With DFT (PBE), we obtain for C₃Ge₅ (#25) a D(E) averaged from about 0.2 eV below to about 0.2 eV above E_F of 0.113 states/eV per atom.
Calculations on ordered W₀.₅Mo₀.₅N (#146) with DFT (PBEsol) yield an average volume per atom of 9.9 Å^3/atom.
Calculations on AsGa₃Sb₂ (#119) ((001)-plane biaxial strain: -3%) with DFT (PBEsol) yield an average volume per atom of 25.7 Å^3/atom.
Calculations on Se₄TaW (#12) with TPSS (remark: doubtful) yield a D(E) averaged from about 0.4 eV below to about 0.4 eV above E_F of 0.444 states/eV per atom.
Experimentally, BN (hexagonal (h-BN), P63/mmc) has a smallest direct gap of 6.4 eV (film, 300 K, photocurrent spectroscopy). Calculations on boron nitride (#194) with PBE0 yield a calculated direct gap E_g,dir of 5.676 eV.
Calculations on rhombohedral bismuth(III) selenide with PBE+D3(BJ) yield a min. optical phonon freq. at Γ (imag. as negative) of 43.55 cm-1.
With PET-OMat-S (machine-learned potential), we obtain for ordered GaAs₀.₈Sb₀.₂ (#8) a VRH shear modulus G of 35.76 GPa and an E_Hill of 88.23 GPa.
Calculations on MoNaS₃ (#221) with DFT (LDA) (remark: without LO-TO splitting) yield a highest-frequency Γ mode without LO–TO splitting of 374 cm-1.
With PW91, we obtain for tetragonal SrTiO3 (I4/mcm) (remark: doubtful: it includes the strain energy of another functional's geometry) an energy per atom referenced to the P4/mbm structure of -1.15 meV atom⁻¹.
With MACE-MPA-0 (machine-learned potential), we obtain for InLaSeTe (#160) (remark: without LO-TO splitting) a highest-frequency Γ mode without LO–TO splitting of 141 cm-1.
With HSE06@PBE, we obtain for a sheet of zirconium nitride bromide (both in-plane lattice constants changed by -2%) a calculated direct gap E_g,dir of 3.366 eV.
With GFN1-xTB (tight binding), we obtain for AlGa₂P₃ (#156) ((0001)-plane biaxial strain: +1.2%) a min. optical phonon freq. at Γ (imag. as negative) of 46.72 cm-1.